Relaxed structures from a DFT study of AlSb (F-43m) with Cd on 1.56% of the Al sites (2.7×10²⁰ cm⁻³); periodic array of neutral dopants, at the undoped r2SCAN+rVV10 lattice

They can include metastable forms, forms that only their symmetry keeps from distorting, and reference structures, such as a clean host or a free molecule. Many lattices were held, and may come from another functional.

A doped cell (63 Al, 1 Cd and 64 Sb atoms), relaxed in r2SCAN on the undoped crystal's lattice:
128
Lattice="0 12.3163 12.3163 12.3163 0 12.3163 12.3163 12.3163 0" pbc="T T T"
Cd 0 0 0
Al 3.086 3.086 0.017
Al 6.158 6.158 -0.001
Al 9.231 9.231 0.017
Sb 4.63 4.63 1.54
Sb 7.687 7.687 1.54
Sb 1.593 1.593 1.593
Sb 10.723 10.723 1.593
Al 3.086 0.017 3.086
Al 0.017 3.086 3.086
Al 6.157 3.079 3.079
Al 3.079 6.157 3.079
Al 9.237 6.159 3.079
Al 6.159 9.237 3.079
Al 12.3 9.231 3.086
Al 9.231 12.3 3.086
Sb 4.63 1.54 4.63
Sb 1.54 4.63 4.63
Sb 7.698 4.618 4.618
Sb 4.618 7.698 4.618
Sb 10.776 7.687 4.63
Sb 7.687 10.776 4.63
Sb 13.855 10.778 4.611
Sb 10.778 13.855 4.611
Al 6.158 -0.001 6.158
Al 3.079 3.079 6.157
Al 9.237 3.079 6.159
Al -0.001 6.158 6.158
Al 6.158 6.158 6.158
Al 12.317 6.158 6.158
Al 3.079 9.237 6.159
Al 9.237 9.237 6.157
Al 15.392 9.241 6.155
Al 6.158 12.317 6.158
Al 12.316 12.316 6.151
Al 9.241 15.392 6.155
Sb 7.687 1.54 7.687
Sb 4.618 4.618 7.698
Sb 10.776 4.63 7.687
Sb 1.54 7.687 7.687
Sb 7.698 7.698 7.698
Sb 13.857 7.697 7.697
Sb 4.63 10.776 7.687
Sb 10.778 10.778 7.696
Sb 16.936 10.776 7.697
Sb 7.697 13.857 7.697
Sb 13.855 13.855 7.696
Sb 10.776 16.936 7.697
Al 9.231 0.017 9.231
Al 6.159 3.079 9.237
Al 12.3 3.086 9.231
Al 3.079 6.159 9.237
Al 9.237 6.157 9.237
Al 15.392 6.155 9.241
Al 0.017 9.231 9.231
Al 6.157 9.237 9.237
Al 12.315 9.236 9.236
Al 18.478 9.241 9.241
Al 3.086 12.3 9.231
Al 9.236 12.315 9.236
Al 15.397 12.317 9.236
Al 6.155 15.392 9.241
Al 12.317 15.397 9.236
Al 9.241 18.478 9.241
Sb 10.723 1.593 10.723
Sb 1.593 10.723 10.723
Sb 7.687 4.63 10.776
Sb 13.855 4.611 10.778
Sb 4.63 7.687 10.776
Sb 10.778 7.696 10.778
Sb 16.936 7.697 10.776
Sb 7.696 10.778 10.778
Sb 13.856 10.776 10.776
Sb 20.021 10.778 10.778
Sb 4.611 13.855 10.778
Sb 10.776 13.856 10.776
Sb 16.936 13.855 10.778
Sb 7.697 16.936 10.776
Sb 13.855 16.936 10.778
Sb 10.778 20.021 10.778
Al 9.231 3.086 12.3
Al 6.158 6.158 12.317
Al 12.316 6.151 12.316
Al 3.086 9.231 12.3
Al 9.236 9.236 12.315
Al 15.397 9.236 12.317
Al 6.151 12.316 12.316
Al 12.316 12.316 12.316
Al 18.481 12.316 12.316
Al 9.236 15.397 12.317
Al 15.397 15.397 12.315
Al 12.316 18.481 12.316
Sb 10.778 4.611 13.855
Sb 7.697 7.697 13.857
Sb 13.855 7.696 13.855
Sb 4.611 10.778 13.855
Sb 10.776 10.776 13.856
Sb 16.936 10.778 13.855
Sb 7.696 13.855 13.855
Sb 13.856 13.856 13.856
Sb 20.021 13.855 13.855
Sb 10.778 16.936 13.855
Sb 16.936 16.936 13.857
Sb 13.855 20.021 13.855
Al 9.241 6.155 15.392
Al 6.155 9.241 15.392
Al 12.317 9.236 15.397
Al 9.236 12.317 15.397
Al 15.397 12.315 15.397
Al 12.315 15.397 15.397
Al 18.478 15.392 15.392
Al 15.392 18.478 15.392
Sb 10.776 7.697 16.936
Sb 7.697 10.776 16.936
Sb 13.855 10.778 16.936
Sb 10.778 13.855 16.936
Sb 16.936 13.857 16.936
Sb 13.857 16.936 16.936
Sb 20.015 16.934 16.934
Sb 16.934 20.015 16.934
Al 9.241 9.241 18.478
Al 12.316 12.316 18.481
Al 15.392 15.392 18.478
Al 18.474 18.474 18.474
Sb 10.778 10.778 20.021
Sb 13.855 13.855 20.021
Sb 16.934 16.934 20.015
Sb 20.015 20.015 20.015
